trigonal GaInBN3 in P3m1 by DFT (PBE) → harmonic mean of the directional hole effective masses 0.353 m₀
Cu6Al5 in C2/c, +3% biaxial strain in the (001) plane by EAM (force field) → atomic volume 15 A^3/atom
rhombohedral SnSi5C4Ge2 in R3 by DFT (r2SCAN) → harmonic mean of the directional hole effective masses 0.396 m₀
trigonal Mo2S3Se in P3m1 by PW91 → calculated electronic band gap 0.7 eV [observed: Mo2S3Se (alloy, P63/mmc): optical gap 1.79 eV (1 layer, photoluminescence)]
orthorhombic Ag2CuSn in Pmn2_1, -1.5% biaxial strain in the (001) plane by DFT (PBEsol) → atomic volume 17 A^3/atom
delta-HAlO2 in Pnnm by HSE06@PBE → calculated electronic band gap 8.0 eV
rhombohedral TaRu6N7 in R-3 by DFT (PBEsol) → ΔEf 0.3 eV/atom
A15 Mo3Si in Pm-3n, -3% biaxial strain in the (110) plane, other dimensions held by DFT (PBE) → energy relative to the unstrained structure 52.64 meV/atom, average in-plane stress (tensile positive) -20.30 GPa
orthorhombic InGaTe2 in I222 by PET-MAD-S 1.6 (machine-learned potential) → atomic volume 31 A^3/atom
orthorhombic Ba2BiTaO6 in Pmm2 by rev-vdW-DF2 → calculated density 7.151 g/cc, average nearest-neighbor distance ⟨dNN⟩ 2.137 Å, lattice parameter along the a axis 4.074 Å, unit-cell edge length b 7.987 Å, unit-cell parameter c 5.427 Å, average distance from the Ba site to its 6 nearest neighbors 2.804 Å
NbNiAl2 in Fm-3m by MACE-MPA-0 (machine-learned potential) → bulk modulus K 147 GPa
orthorhombic Mn2NiZnAl4 in Pmmm, -4.5% biaxial strain in the (001) plane by SevenNet-0 (machine-learned potential) → atomic volume 13 A^3/atom
orthorhombic CoPdSi2 in Pmc2_1, on the lattice of PtPdSi2 by DFT (PBEsol) → density of states N(E) averaged over approximately EF ± 0.2 eV 0.332 states/eV per atom
RhCuAl4 in P4/mmm by PET-OMat-S (machine-learned potential) → modulus of rigidity (Hill average) 44.82 GPa, isotropic Young's modulus in the Voigt–Reuss–Hill (VRH) scheme 118.2 GPa, C11 182.5 GPa, C12 34.47 GPa, C13 89.74 GPa, C33 203.7 GPa
trigonal Ge2V2Te5 in P-3m1 by PET-OMat-S (machine-learned potential) → atomic volume 27 A^3/atom
orthorhombic HfZr3O8 in Amm2 by DFT (PBE) (remark: doubtful) → harmonic mean of the directional hole effective masses 1.624 m₀